crystal, symmetry, case, functional, remark, result, measured
tetragonal Al1 Ga1 Sb2, P4̄m2, -, DFT (PBE), -, cell volume per atom 30.0 Å³/atom, -
trigonal Cd1 Mn1 Te2, P3̄m1, -, DFT-LDA, -, lattice parameter a 4.067 Å; lattice parameter c 6.685 Å; ρ 7.326 g/cm3; avg. NN distance r_NN 2.834 Å; shortest Te–neighbor distance in the first coordination shell 2.783 Å; longest Te bond length in the first coordination shell 2.989 Å, -
Mo2 S3 Se1, -, atomically thin sheet, HSE06 hybrid DFT, doubtful, E_vac − E_VBM 5.98 eV, -
cubic Ta, Im3̄m, at 2 GPa, EAM (force field), -, longitudinal wave speed c_L in a polycrystal 4.164 km/s; polycrystalline transverse sound velocity 2.014 km/s; θ_D^el 257.9 K, "Ta (Im-3m) at ambient pressure: longitudinal speed of sound 4159 m/s (293 K), transverse speed of sound 2036 m/s (293 K); Ta (bcc, Im-3m) at ambient pressure: Debye temperature 247 K (0 K)"
rhombohedral Ga5 N6 Sc1, R3, on the lattice of Ga5AlN6, r2SCAN meta-GGA, -, effective mass of electrons 0.24 mₑ, -
CsCl-type AuLi, -, -, r2SCAN meta-GGA, -, cell volume per atom 15.0 Å³/atom, -
trigonal Mg3 Sb2, P3̄m1, -, HSEsol, -, calculated direct band gap 1.723 eV, -
Ge1 Hf1 Si1 Te8 Zr1, -, "atomically thin sheet, +1% uniaxial strain along a shortest lattice vector", DFT (PBE), -, hole effective mass (harmonic mean over directions) 0.214 mₑ; total energy per atom referenced to zero strain 0.731 meV per atom; uniaxial membrane stress (negative in compression) 0.633 N/m, -
monoclinic Se3 Zr1, P2₁/m, +1% uniaxial strain along [010], r2SCAN+D3(BJ), -, lattice parameter a 5.418 Å; b-axis lattice constant 3.797 Å; lattice parameter c 9.445 Å; ρ 5.658 g/cm3; avg. NN distance r_NN 2.542 Å; shortest Se–neighbor distance in the first coordination shell 2.345 Å, "Se3 Zr1 (P21/m): a = 5.415, b = 3.753, c = 9.473 Å (295 K, powder X-ray diffraction, on the paper's own axes)"
hexagonal Mo1 S2 Se2 W1, P6̄m2, "-4.5% biaxial strain in the (0001) plane, other dimensions held", GFN1-xTB (tight binding), -, calculated direct band gap 1.428 eV, "Mo1 S2 Se2 W1 (alloy, P63/mmc): optical gap 1.74 eV (nanostructure, UV-Vis absorbance)"
rhombohedral Cu2 Ge1 O6 Sn1, R3, -, DFT (PBE), doubtful: the result may have an error that comes from the set-up or the analysis, average distance from the Cu site to its first coordination shell 2.091 Å, -
Pt4S3Se5, P3m1, -0.8% biaxial strain in the (0001) plane, PBE+D3(BJ), -, average DOS within approximately ±0.4 eV of the Fermi level 0.210 states/eV per atom; total energy per atom referenced to zero strain 1.576 meV per atom; mean biaxial stress (tension positive) -1.673 GPa, -